Computed values

rutile osmium(IV) oxide ((001) plane strained biaxially by +3%) was studied in PET-OMAD-S (machine-learned potential), where its volume equals 10.9 Å³/atom. In the lab, unstrained OsO2 (P42/mnm) shows a volume of 10.75 Å³/atom (diffraction).
Within PBEsol, Rb1 S2 Sc1 (space group R-3m, #166) is found to have a volume of 23.5 Å³/atom. When it is measured, the volume is 23.98 Å³/atom (293 K, diffraction).
hcp elemental lithium (-3% uniaxial strain parallel to [0001]) was studied in MEAM (force field), where its volume equals 20.9 Å³/atom. In experiments on unstrained Li (P63/mmc), the volume is 21.34 Å³/atom (78 K, diffraction).
Within PBE, CsCl-type RuGa (external pressure of 1.5 GPa) is found to have a volume of 13.9 Å³/atom. Experimentally, RuGa (Pm-3m) at ambient pressure has a volume of 13.64 Å³/atom (diffraction).
Within PBEsol, 211 MAX phase vanadium aluminium carbide is found to have a volume of 11.7 Å³/atom.
KMgH3 (space group Pm-3m) was studied in PET-MAD-S 1.6 (machine-learned potential), where its volume equals 12.6 Å³/atom. Experimentally, it has a volume of 13.04 Å³/atom (diffraction).
ε-FeSi (space group P213) (at 4.5 GPa) was studied in PET-OMAD-S (machine-learned potential), where its volume equals 10.5 Å³/atom.
rhombohedral elemental antimony (external pressure of 1 GPa) was studied in PBE+D3(BJ), where its volume equals 29.8 Å³/atom. In experiments on Sb (R-3m) at ambient pressure, the volume is 30.14 Å³/atom (diffraction).